DFT results

AlIn5Ga2N6As2 in Imm2 was studied in PET-OMat-S (machine-learned potential), where its volume equals 17.0 Å³/atom. ordered ZnSe0.5Te0.5 in P3m1 was studied in LDA, where its volume equals 24.4 Å³/atom. ordered Ge0.25Si0.75 in P2/m was studied in PBE, where its volume equals 21.2 Å³/atom. Within PET-OMAD-S (machine-learned potential), MgCdAl4S8 in F-43m is found to have a volume of 19.0 Å³/atom. Within PET-OMAD-S+D3(BJ) (machine-learned potential), AlGa3O6 in Cm is found to have a volume of 10.1 Å³/atom. Within r²SCAN, Cd2O8Ti3 in R-3m is found to have a volume of 12.8 Å³/atom. Within MACE-MPA-0+D3(BJ) (machine-learned potential), GeHfO4 in Pc is found to have a volume of 10.5 Å³/atom. Experiment gives GeHfO4 (I41/a) a volume of 10.34 Å³/atom (diffraction). Within r²SCAN, rutile GeO2 in P42/mnm is found to have a volume of 9.3 Å³/atom. When it is measured, the volume is 9.22 Å³/atom (diffraction).